Calculations on a Sb_P center (next to 1 B) in trigonal Al2BP2As (No. 156) (sublattice concentration 1/18) with r2SCAN meta-GGA yield a substitutional energy of 2.24 eV.
Calculations on monoclinic ordered Hf0.75Zr0.25Cl2 (No. 8) with optB88-vdW (remark: doubtful: it includes the strain energy of another functional's geometry) yield an E_f of -1.82 eV atom⁻¹.
With DFT (PBEsol), we obtain for AuGaS2 (Cc) a conduction-band effective mass of 0.25 m₀.
Calculations on an Ag_Cu center in orthorhombic Pt2CuAl (No. 47) (sublattice concentration 1/8) with optB88-vdW (remark: doubtful: it includes the strain energy of another functional's geometry) yield a substitutional energy of 0.65 eV.
With GFN1-xTB (tight binding), we obtain for monoclinic InAlGaP3 (No. 8) a V/N of 23.7 A^3/atom.
With HSE06 hybrid DFT, we obtain for Ta2VO6 (C2/m) a V/N of 12.6 A^3/atom. Experiment gives Ta2VO6 (P42/mnm) a volume of 11.05 Å³/atom (diffraction).
With OFR2, we obtain for monoclinic Ti5NbNi6Ag3 (No. 8) (widely separated impurity pair) (remark: doubtful: it includes the strain energy of another functional's geometry) a pairwise interaction energy ΔE_int (positive = repulsive) of -0.003 eV.
With HSE06 hybrid DFT, we obtain for Bi substituting for Ge (site 2 of 4) in SnGe2Se2Te (P3m1) (1 in 12) a calculated largest energy gap near the Fermi level of 0.338 eV and a calculated occupied-unoccupied gap of 0.000 eV.
With DFT (PBEsol), we obtain for AcOH (R-3m) an a-axis length of 4.163 Å, a unit-cell edge length c of 20.62 Å, a crystal density of 7.856 g/cm³, a ⟨dNN⟩ of 2.538 Å and a shortest interatomic distance of 2.486 Å.
With r2SCAN meta-GGA, we obtain for a C_O center (6-fold site) in tetragonal BaZrO3 (No. 140) (4.17% C-doped) a net spin magnetisation per cell of 2 μ_B.
With r2SCAN+D3(BJ)-ATM, we obtain for a neutral Zn vacancy (site 1 of 4) in CaSc2Zn9 (C2/m) (36-atom cell) a D(E) averaged from about 0.4 eV below to about 0.4 eV above EF of 0.553 states/eV per atom.
With DFT (PBEsol), we obtain for tetragonal MnNi4Si6 (No. 121) a net magnetic moment μ of 0.32 Bohr magnetons per atom.
With r2SCAN meta-GGA, we obtain for orthorhombic Hf5ZrFeAs2 (No. 38) an E_f of -0.63 eV atom⁻¹.
With DFT (PBEsol), we obtain for a V_As^0 center (site 3 of 3) in orthorhombic Al7P2As5 (No. 44) (calculated in a cell of 28 atoms) a calculated largest energy gap near the Fermi level of 0.400 eV and a calculated occupied-unoccupied gap of 0.000 eV.
Calculations on a (11-20) slab of rhombohedral Ca4La (No. 166) (d_slab = 5.7 Å) with HSE06 hybrid DFT yield a D(E) averaged from about 0.2 eV below to about 0.2 eV above EF of 1.136 states/eV per atom.
With HSE06 hybrid DFT, we obtain for a Ca_Bi^0 center (site 2 of 2) in tetragonal Ca8AuBi5 (No. 82) (28-atom supercell, referenced to the pure elements) (remark: doubtful: it includes the strain energy of another functional's geometry) a defect formation energy of 3.62 eV.
Calculations on a (100) slab of orthorhombic Ag4Al3 (No. 71) (d_slab = 7.6 Å) with r2SCAN meta-GGA yield an electron work function of 4.26 eV.
With DFT (PBEsol), we obtain for Si4Sn3Ge (P-43m) a νH of 0.241 and a HV (empirical estimate) of 6.151 GPa.
Calculations on a W_Mo center in A15 Mo3Si (No. 223) (sublattice concentration 1/24) with HSE06 hybrid DFT (remark: doubtful: it includes the strain energy of another functional's geometry) yield a substitutional energy of 0.37 eV.
With rVV10, we obtain for a two-dimensional structure of monoclinic InSbS2Se (No. 11) (1L nanosheet) an IP of 5.85 eV.
With HISS, we obtain for monoclinic La2Se3 (No. 11) a calculated band gap of 1.67 eV. In experiments on La2Se3 (I-43d), the band gap is 2.3 eV.
Calculations on a (0001) slab of hexagonal Co3Ni (No. 194) (d_slab = 7.9 Å) with r2SCAN meta-GGA yield a D(E) averaged from about 0.2 eV below to about 0.2 eV above EF of 0.768 states/eV per atom, a spin polarisation in the vicinity of the Fermi level of -67.46 % and a largest atomic spin magnetic moment of 1.909 μ_B.
Calculations on a (100) slab of monoclinic CoPt3Ni2 (No. 12) (d_slab = 12.9 Å) with rev-vdW-DF2 yield a net magnetic moment μ of 0.73 Bohr magnetons per atom.
Calculations on a Ga_Co center in cubic CoAlSi (No. 216) (sublattice concentration 1/8) with DFT-LDA yield a substitutional energy of 1.19 eV.